Calculated properties

We ran r2SCAN on Sc4BiS3 (I4/mmm, No. 139) (-2% uniaxial strain along [110]) and found that its cell volume per atom is 20.2 A^3/atom.
When NaAl2TaO6 (R-3) is calculated with RPA@r2SCAN, the formation energy per atom is -2.95 eV per atom.
When Ca3GeSe4 (P4/mmm) (on the lattice of Ca3SnSe4) is calculated with PBEsol, the compression modulus is 44 GPa.
We ran PBEsol on AuAgSn4 (C2/m, No. 12) (remark: doubtful) and found that its density of states within about 0.4 eV of the Fermi energy is 0.392 states/eV per atom and its energy relative to the Imma phase is -2.69 meV/atom.
When Y2MnPd4As3 (P-4m2, No. 115) is calculated with PBEsol, the formation energy per atom is -0.77 eV per atom.
We ran PBE+U on Tl2NiV3O8 (R-3m) and found that its max. atomic spin moment ms is 1.880 μB.
We ran EV93 on C18H8B2N4O4 (P-1) (at 3 GPa) (remark: doubtful) and found that its effective mass of electrons is 2.32 m_e.
Measurements on H4MnO2Cl2 (C2/m) find a volume of 13.22 Å³/atom (diffraction). We ran r2SCAN on H4MnO2Cl2 (C2/m) (remark: not the ground state) and found that its cell volume per atom is 12.8 A^3/atom.
We ran SevenNet-l3i5 (machine-learned potential) on KAgHgS2 (C2/m, No. 12) (-3% biaxial strain in the (010) plane) and found that its ΔE vs. the undeformed cell is 5.922 meV/atom and its average in-plane stress (σxx + σyy)/2 (tensile > 0) is -1.147 GPa.
We ran GLLB-SC on GeClBr (C2/m) (at 6 GPa) and found that its orientationally averaged effective hole mass (harmonic average) is 0.860 m_e.
We ran LAK on AlB2-type CrB2 and found that its net magnetization is 0.00 μB/atom.
When ScAgLiAl (F-43m, No. 216) is calculated with PBEsol, the compression modulus is 82 GPa.